DFT (PBEsol) predicts that Sc6PtAl2 (space group P-62m, #189) has a lowest ω_opt(Γ) (< 0 if imaginary) of 79.84 1/cm.
DFT (PBEsol) predicts that Ca2AlN4 (space group I4/mmm, #139) has a lowest ω_opt(Γ) (< 0 if imaginary) of -45.42 1/cm.
hybrid DFT (HSE06) predicts that Zn3N2 (space group C2/m) has a lowest ω_opt(Γ) (< 0 if imaginary) of 16.28 1/cm.
PET-OMAD-S (machine-learned potential) predicts that TaAu5 (space group C2/m) has a lowest ω_opt(Γ) (< 0 if imaginary) of 41.67 1/cm.
DFT (r2SCAN) gives YIrAl2 (space group Cmcm, #63) a lowest ω_opt(Γ) (< 0 if imaginary) of 96.77 1/cm.
DFT (r2SCAN) gives Sr2SiSe5 (space group Cm, #8) (cell parameters taken from Ba2SiSe5) a lowest ω_opt(Γ) (< 0 if imaginary) of 34.99 1/cm.
DFT (PBEsol) predicts that InTaO4 (space group Cmmm, #65) ([010], [100] shear strain component = +1.5%) has a lowest ω_opt(Γ) (< 0 if imaginary) of 38.71 1/cm, an average electronic part of the relative permittivity of 5.059 and a n_avg (long-wavelength limit, mean over directions) of 2.249.
PET-OMat-S (machine-learned potential) gives TiPdGe (space group P-62m, #189) (+0.5% strain applied along the [11-20] axis) a lowest ω_opt(Γ) (< 0 if imaginary) of 68.07 1/cm.
DFT (r2SCAN) predicts that n = 2 Ruddlesden–Popper Sr3Ti2O7 ([100], [001] shear strain component = +2.25%) has a lowest ω_opt(Γ) (< 0 if imaginary) of 85.88 1/cm, an average electronic part of the relative permittivity of 4.906 and a n_avg (long-wavelength limit, mean over directions) of 2.215. In experiments on unstrained Sr3Ti2O7 (I4/mmm), the electronic permittivity is 4.7 (powder, infrared reflectivity fit).
DFT (PBEsol) predicts that AgAlS2 (space group R-3m, #166) has a lowest ω_opt(Γ) (< 0 if imaginary) of 67.89 1/cm, an average electronic part of the relative permittivity of 7.324, a n_avg (long-wavelength limit, mean over directions) of 2.706 and an extraordinary minus ordinary refractive index of 0.255. Measurements on AgAlS2 (chalcopyrite, I-42d) find a refractive index of 2.3.
DFT (PBEsol) predicts that NaRhF6 (space group R-3) has a lowest ω_opt(Γ) (< 0 if imaginary) of 60.58 1/cm.
hybrid DFT (HSE06) gives Ti2AgAl3 (space group Cmmm, #65) (+1.5% equibiaxial strain in (010), other strain components zero) a lowest ω_opt(Γ) (< 0 if imaginary) of 107.1 1/cm.
PET-OMat-S (machine-learned potential) gives NaTbO2 (space group I41/amd, #141) (biaxially strained by +1% in the (001) plane) a lowest ω_opt(Γ) (< 0 if imaginary) of 82.96 1/cm.
rVV10 predicts that Sb4S3SeTe2 (space group R3m, #160) has a lowest ω_opt(Γ) (< 0 if imaginary) of 14.99 1/cm.
MACE-MPA-0 (machine-learned potential) predicts that Ta2Nb4C3N3 (space group P3m1, #156) has a lowest ω_opt(Γ) (< 0 if imaginary) of 68.16 1/cm.
MACE-MPA-0 (machine-learned potential) predicts that NaMg2GaO4 (space group I-42m, #121) has a lowest ω_opt(Γ) (< 0 if imaginary) of 188.7 1/cm.
r2SCAN+rVV10 gives gamma-GeTe (space group Pnma) (+2% biaxial strain in the (001) plane) a lowest ω_opt(Γ) (< 0 if imaginary) of 14.02 1/cm.
rev-vdW-DF2 predicts that h-BN (space group P63/mmc, #194) (biaxially strained by +1.2% in the (0001) plane) has a lowest ω_opt(Γ) (< 0 if imaginary) of 52.65 1/cm.
DFT (r2SCAN) gives CrB-type CaSi a lowest ω_opt(Γ) (< 0 if imaginary) of 151.5 1/cm, a dimensionless electron–phonon coupling λel-ph of 0.239 and a mean free path of electrons at 300 K of 9.478 nm.
MACE-MPA-0 (machine-learned potential) gives CaLi2As2 (space group P-3m1, #164) a lowest ω_opt(Γ) (< 0 if imaginary) of 92.35 1/cm.
r2SCAN+D3(BJ) gives SrOCl (space group C2/m, #12) (cell parameters taken from CaOCl) a lowest ω_opt(Γ) (< 0 if imaginary) of 89.39 1/cm.
GFN1-xTB (tight binding) gives B5N4As (space group I-4, #82) a lowest ω_opt(Γ) (< 0 if imaginary) of 380.4 1/cm.
PET-OMat-S (machine-learned potential) gives BaGa (space group R-3m, #166) a lowest ω_opt(Γ) (< 0 if imaginary) of 35.35 1/cm.
hybrid DFT (HSE06) gives Ga5AlP2As4 (space group R3, #146) (uniaxial ε_[1-100] = +3.6%, ε⊥ = 0) a lowest ω_opt(Γ) (< 0 if imaginary) of 69.41 1/cm.